Simulation summary

compound	space group	case	observed	method	result
monoclinic HfTiSe2Te2	P2/m	+1% axial strain in the [010] direction	-	r2SCAN+D3(BJ)	D(E) averaged from about 0.2 eV below to about 0.2 eV above E_F 0.213 states/eV per atom; strain energy per atom 0.338 meV per atom; uniaxial normal stress (compression negative) 0.606 GPa
tetragonal AgAl5	P4/mmm	-	-	r2SCAN+SOC	D(E) averaged from about 0.2 eV below to about 0.2 eV above E_F 0.343 states/eV per atom
beta-Ti3Au	-	-	-	MS-PBEl	D(E) averaged from about 0.2 eV below to about 0.2 eV above E_F 0.914 states/eV per atom
tetragonal LaYSbC2	I4mm	cell parameters taken from LaYSbO2	-	vdW-DF2	D(E) averaged from about 0.2 eV below to about 0.2 eV above E_F 1.080 states/eV per atom
cubic SrAu2	Fd-3m	-	-	r2SCAN	D(E) averaged from about 0.2 eV below to about 0.2 eV above E_F 0.624 states/eV per atom
orthorhombic Pt3Pd3Ge2Si	Amm2	-	-	WC	D(E) averaged from about 0.2 eV below to about 0.2 eV above E_F 0.263 states/eV per atom
orthorhombic YZr3N4	Cmmm	-	-	revTPSS	D(E) averaged from about 0.2 eV below to about 0.2 eV above E_F 0.273 states/eV per atom
ThCr2Si2-type LaCo2P2	I4/mmm	P = 4 GPa	LaCo2P2 (tetragonal ThCr2Si2-type, I4/mmm) at ambient pressure: ordered moment 0.44 μB (for Co, neutron powder diffraction)	PBEsol	D(E) averaged from about 0.2 eV below to about 0.2 eV above E_F 0.748 states/eV per atom; spin polarisation of the electronic states near the Fermi level 38.24 %; maximum local spin moment 0.369 μB